westerveldite (iron arsenide), -1.2% (010) biaxial strain / MACE-MPA-0 (machine-learned potential) / mean atomic volume 13 Å^3/atom; vs experiment: unstrained FeAs (Pnma): volume = 13.81 Å³/atom (diffraction)
TaTiS₄ [P6̄m2] / PBE+D3(BJ) / ΔH_f -1.2 eV atom⁻¹
wurtzite beryllium oxide, uniaxially strained by -3% along [0001] / GW (G₀W₀@PBE) / computed VBM–CBM gap 10.4 eV; vs experiment: unstrained BeO (P63mc): band gap = 10.6 eV
NbW₂MoSe₈ [Pmm2], uniaxially strained by -1.2% along [001] / DFT-LDA (remark: doubtful: the average over energy may be far from the value at the Fermi level itself, and can even change the other way) / DOS within ~0.4 eV of E_F 0.270 states/eV per atom
wolframite-type nickel tungstate, uniaxially strained by +0.75% along [001] / GGA-PBEsol / electron band mass 0.85 m_0
B2 cobalt aluminide, uniaxially strained by +3% along [111] / GGA-PBE / mean atomic volume 12 Å^3/atom
ZrMoP [P6̄2m], -0.8% (0001) biaxial strain / CHGNet 0.3.0 (machine-learned potential) / mean atomic volume 16 Å^3/atom
GaVGe₂ [R3m] / rev-vdW-DF2 / mean atomic volume 17 Å^3/atom
CdLaYO4 [I4mm] / r²SCAN (remark: doubtful: it includes the strain energy of another functional's geometry) / ΔH_f -2.7 eV atom⁻¹
AgCu₂Sb [F4̄3m], external pressure of 4 GPa / DFT-LDA / DOS within ~0.2 eV of E_F 0.326 states/eV per atom / ⟨v_F⟩ 6.280 10⁵ m/s
Ga3Al5As8 [P3m1], +2.4% biaxial strain in the (11-20) plane, other dimensions held / DFT-LDA / electron band mass 0.06 m_0
KYS₂ [R3̄m], uniaxially strained by +1.5% along [11̄00] / GGA-PBE / lowest Γ-point phonon frequency excluding acoustic modes (imaginary reported as negative) 97.88 cm⁻¹ / mean electronic dielectric constant ε_∞ 4.769 / long-wavelength refractive index n_∞ averaged over polarisation directions 2.184